How well do first-principles methods describe RbFeCl3 (P63/mmc)?

### Lattice constant c
| source | value | notes |
|---|---|---|
| r²SCAN | 5.882 Å | calculated |
| experiment | 5.95 Å | 4.2 K, neutron powder diffraction |
| experiment | 6.02 Å | CsNiCl3 type |

### Lattice constant a
| source | value | notes |
|---|---|---|
| r²SCAN | 7.113 Å | calculated |
| experiment | 6.99 Å | 4.2 K, neutron powder diffraction |
| experiment | 7.06 Å | CsNiCl3 type |